First-principles data

MACE-MPA-0+D3(BJ) (machine-learned potential) gives Sb2O3 (antimony trioxide) (space group P2_1/c, No. 14) a volume of 17.1 Å³/atom. In the lab, Sb2O3 (Fd-3m) shows a volume of 17.17 Å³/atom (diffraction).

r2SCAN predicts that Mo3TiN2(010) surface (space group Imm2, No. 44) (slab thickness = 8.4 Å) has a mean distance to the nearest neighbour of 2.067 Å, a distance between the film's outermost nuclei of 6.780 Å and a shortest distance between two atoms of 1.995 Å.

PBE+D3(BJ) predicts that Al2PAs(11-20) surface (space group R3m, No. 160) (slab thickness = 6.0 Å) (remark: doubtful: it includes the strain energy of another functional's geometry) has a surface energy of 1.07 J/m2.

PBE predicts that HfWCo2Si2 (space group Pmc21) has a volume of 13.4 Å³/atom.

AM05 predicts that SnAlY2Ge2(100) surface (space group C2/m, No. 12) (slab thickness = 20.8 Å) has a density of states within about 0.2 eV of the Fermi level of 0.427 states/eV per atom.

HSE06 predicts that Na3I2Br(11-20) surface (space group P-6m2, No. 187) (slab thickness = 8.6 Å) has a calculated smallest direct gap of 4.649 eV.

PBE+D3(BJ) predicts that a hafnium-for-scandium substitution (Hf_Sc) in AgScP2S6 (space group P-31c, No. 163) (1 out of 4) (remark: doubtful) has a net spin moment of the cell of 0.243 μB and a largest spin moment on one atom of 0.057 μB.

r2SCAN predicts that a neutral copper interstitial (Cu_i) in InCuSSe (space group R3m, No. 160) (supercell size: 28 atoms) has a calculated gap between filled and empty levels of 0.000 eV.

r2SCAN+D3(BJ)-ATM predicts that B1 lithium chloride has a mean electronic relative permittivity of 2.858, a long-wavelength refractive index (mean over directions) of 1.691 and a birefringence (extraordinary less ordinary index) of 0.000. In experiments on it, the electronic permittivity is 2.7 (rocksalt, long-wavelength electronic) and the refractive index is 1.662 (at 589.3 nm, immersion method).

PBE+D4 gives GaInN2(11-20) surface (space group P3m1, No. 156) (slab thickness = 6.7 Å) an ionization potential of 5.51 eV.

SevenNet-l3i5 (machine-learned potential) predicts that TiGe2O6 (space group C2) has a shear modulus (Hill average) of 17.93 GPa, a Young's modulus (Hill average) of 42.16 GPa, a highest zone-centre vibration of the computed cell of 938.7 cm⁻¹, an energy of mixing from GeO2 and TiO2 in the P3221 structure of -6.736 meV/atom, a Poisson's ratio (Hill average) of 0.176 and a longitudinal speed of sound in a polycrystal of 3.738 km/s.

HSE06@PBE predicts that the (11-20) surface of wurtzite InP (space group P63mc) (8.4 Å film) has an ionization potential of 5.77 eV. Measurements on InP (F-43m) find an ionisation energy of 5.85 eV.

PBE predicts that a silicon-for-gallium substitution (Si_Ga) (site 2 of 2) in AlGa2InO6 (space group R3, No. 146) (1 out of 8) (remark: doubtful: it includes the strain energy of another functional's geometry) has a substitution energy of -0.73 eV.

PBEsol gives a germanium-for-gallium substitution (Ge_Ga) in TaGaCd2P4 (space group Pmm2, No. 25) (1 out of 4) a lattice constant a of 3.927 Å, a lattice constant b of 8.009 Å, a lattice constant c of 5.828 Å, a mean distance from the doped site to its 4 nearest neighbours of 2.370 Å and a change in volume per atom of -0.143 %.

r2SCAN gives a neutral vacant phosphorus site (Va_P) (site 3 of 3) in B6P5N (space group Cm, No. 8) (supercell size: 36 atoms) a net spin moment of the cell of 1 μB and a largest spin moment on one atom of 0.236 μB.

PBEsol gives VTiLa6O12 (space group P-62m, No. 189) a volume of 19.8 Å³/atom.